Calculated properties

1. ordered Ga0.75Al0.25P0.25As0.75 (Amm2), -0.75% equibiaxial strain in (001): GFN1-xTB (tight binding) (remark: without LO-TO splitting) highest optical phonon frequency at Γ 334 cm-1
2. Ba2Mg2As2O (I4/mmm): DFT-HSE06 formation enthalpy -1.54 eV atom⁻¹
3. Au1 Na1 Te1 (F-43m): DFT-PBEsol V/N 24.4 Å³ per atom [measured: Au1 Na1 Te1 (P63/mmc): volume 25.54 Å³/atom (diffraction)]
4. Au1 Be1 O4 V1 (I-4), fixed BeAgVO4 cell: HISS+SOC calculated bandgap energy 2.64 eV
5. ordered NaVBr2.5Cl0.5 (Amm2): vdW-DF2 (remark: not the ground state) total magnetic moment per atom 0.60 μB per atom
6. Ba1 Ga2 Ge1 Mn1 (P4/mmm), -1.2% equibiaxial strain in (100): DFT-r2SCAN (remark: without LO-TO splitting) highest optical phonon frequency at Γ 353 cm-1
7. L10 manganese aluminum, -2.4% biaxial strain parallel to (110), zero out-of-plane strain: SCAN total magnetic moment per atom 1.27 μB per atom
8. Sb1 Ti1 Zr2 (P4/mmm): DFT-r2SCAN ρ_calc 7.115 g/cm3, average nearest-neighbor distance 2.989 angstrom, cell parameter a 4.227 angstrom, unit-cell parameter c 4.598 angstrom, ⟨d_NN⟩ (Sb site, 12-fold coordination) 3.078 angstrom
9. tetrataenite (NiFe): LAK total magnetic moment per atom 1.83 μB per atom [measured: NiFe (alloy, Fm-3m): saturation moment per atom 1.64 μB (magnetic induction)]
10. Cr1 Ga1 Nb1 O8 V1 (Cm): DFT-HSE06 calculated bandgap energy 4.08 eV
11. L12 TiPd3: HSEsol V/N 14.3 Å³ per atom [measured: volume 13.94 Å³/atom (diffraction)]
12. Pd1 Sc1 Si1 (P63/mmc): DFT-r2SCAN polarization-averaged intraband plasma energy 5.367 eV, ω_p (basal plane) 4.083 eV, Drude plasma energy ħω_p along the c axis 7.284 eV, ρ × λ (directional average) 11.80 10⁻¹⁶ Ω m², basal-plane ρλ 20.44 10⁻¹⁶ Ω m², ρλ along the c-axis 6.393 10⁻¹⁶ Ω m²
13. Cl1 O2 Sb1 Sr1 (Cmcm): HSE06+BSE binding energy E_b of the lowest-energy direct exciton 0.674 eV, real part of the complex refractive index at 589 nm with excitonic effects 2.160
14. Sn1 Y1 Zr1 (P4/nmm), fixed YZrBi cell: DFT-r2SCAN average nearest-neighbor distance 3.118 angstrom, ⟨d_NN⟩ (Sn site, 9-fold coordination) 3.154 angstrom
15. Cl2 I2 Mg1 Rb2 (I4/mmm): r²SCAN+D3(BJ)-ATM V/N 38.9 Å³ per atom
16. Ag2ZnSiS4 (I-4): SevenNet-0 (machine-learned potential) (remark: without LO-TO splitting) highest optical phonon frequency at Γ 437 cm-1
17. Rh1 Ti1 Zr1 (P4/nmm): DFT-HSE06 bulk elastic modulus 162 GPa
18. In3GaS4 (Cmcm): DFT-PBEsol V/N 24.0 Å³ per atom
19. ordered Hf0.25Zr0.5Ti0.25O2 (P-42m), -0.5% equibiaxial strain in (100): G0W0+BSE binding energy E_b of the lowest-energy direct exciton 0.618 eV, E_X (lowest bright state) 4.832 eV, real part of the complex refractive index at 589 nm with excitonic effects 2.312
20. Ga1 O5 Sr1 Ta1 (C2/c): DFT-PBEsol lowest zone-centre optic mode frequency (negative when imaginary) 63.93 cm-1, average ε_∞ 4.212, direction-averaged n(0) 2.052
21. Hg4 Mg2 S1 Se5 (Cm), +1.5% equibiaxial strain in (100): r²SCAN+D4 E_strain 2.644 meV/atom, average of the two in-plane principal stresses (tension taken as positive) 1.030 GPa
22. 1T-hafnium disulfide, -0.75% equibiaxial strain in (0001): r²SCAN+D3(BJ) (remark: without LO-TO splitting) highest optical phonon frequency at Γ 343 cm-1 [measured: unstrained HfS2 (P-3m1): highest zone-centre phonon 336 cm⁻¹ (single crystal, Raman scattering)]
23. Bi1 Sc3 Se4 Te2 (Cm): r²SCAN+rVV10 (remark: doubtful) harmonic average of the effective mass of holes over crystal directions 0.611 m_e
24. As1 Br6 Cs1 Li2 (R-3): DFT-PBEsol (remark: doubtful) harmonic average of the effective mass of holes over crystal directions 2.121 m_e